DFT results

SnGeSi4 (P2/m) was studied in DFT (r2SCAN), where its heat of formation equals 0.08 eV atom⁻¹. Within DFT (r2SCAN), K4NaBa (P4mm) is found to have a ρλ of 36.0 10⁻¹⁶ Ω m², a minimum ρλ over the transport axes of 35.8 10⁻¹⁶ Ω m², a ρλ figure of merit along the least favorable axis of 36.2 10⁻¹⁶ Ω m² and a transport spin polarisation P_t (negative for minority spin) of 0.00 %. Within DFT (r2SCAN), the (0 0 1) surface of PbHfO3 (Pbam) is found to have an IP of 4.97 eV. The (1 0 1) surface of BaSbO3 (I4/m) was studied in DFT (r2SCAN) (remark: may be polar), where its specific surface energy equals 0.70 J/m². ordered Mg0.25Cd0.75Te (P-43m) was studied in PBEsol, with the gap widened to HSE06's, where its ion-clamped dielectric constant (E_g increased to the HSE06 value) equals 6.6 and its total (electronic + ionic) dielectric constant with the gap shifted to that of HSE06 equals 9.5. Within r2SCAN+rVV10, KLiBa2Ag2Te6 (Pmmn) is found to have a volume per atom of 30.6 Å³/atom. Experiment gives As2S3 (P21/c) a bulk modulus of 13.3 GPa (monoclinic alpha (orpiment), 300 K, high-pressure powder XRD). Within r2SCAN+rVV10, orpiment (As2S3) (P2_1/c) is found to have a bulk elastic modulus of 21 GPa. Within r2SCAN+rVV10 with independent particles and HSE06's gap, at long wavelengths, NdAsSe (Imm2) (gap: HSE06, wavelength: 589, thickness: 500) is found to have a zero-frequency IPA refractive index n(0) of 4.88 and a long-wavelength birefringence in the independent-particle approximation of 3.070. Measurements on MgO (Fm-3m) find a band gap of 7.8 eV. Within an optimally tuned hybrid, MgO (Fm-3m) is found to have a calculated bandgap energy of 8.28 eV. IrSiSe (P2_1/c) (gap: G0W0, wavelength: 365, period: 100, width: 30, height: 150) was studied in Meep, on r2SCAN+rVV10 with the gap of G₀W₀@r2SCAN, where its extinction ratio of the wire-grid polarizer at 365 nm equals 29.4 dB and its wire grid polariser transmission at 365 nm equals 59 %. Within Meep, on PBEsol, TiPt4Zn2Al (P4/mmm) (gap: HSE06) is found to have a mask's best-focus shift between two pitches of 8.3 nm and an image contrast of the mask's dense lines of 94.8 %. Li2Ca2N (R-3m) was studied in r2SCAN+rVV10, where its width of the transparency window above the lowest plasmon equals 0.00 eV, its spectral width of the hyperbolic region equals 0.28 eV, its CIELAB chroma equals 35, its lightness index L* equals 75, its a* value equals 12 and its b* component in CIE L*a*b* color space equals 33. The (1 1 0) surface of CuHgCdInS4 (I-4) was studied in r2SCAN+rVV10 (remark: perhaps lowered by a distortion), where its specific surface energy equals 0.96 J/m². Within PBEsol, for the best-conducting or the mean polarisation, Ba4Ni3H12 (Im-3m) (wavelength: 555, thickness: 200) (remark: above a zero of ε1 at 0.33 eV that is too damped to count) is found to have a lowest plasmon excitation energy (polarization-averaged or polarized along the best-conducting direction) of 1.59 eV. Within hybrid DFT (HSE06), LiCuSe (F-43m) is found to have a calculated bandgap energy of 1.77 eV. Bi2OF3 (Pn-3m) was studied in r2SCAN+rVV10, where its magnetic moment per atom equals 0.00 μB per atom.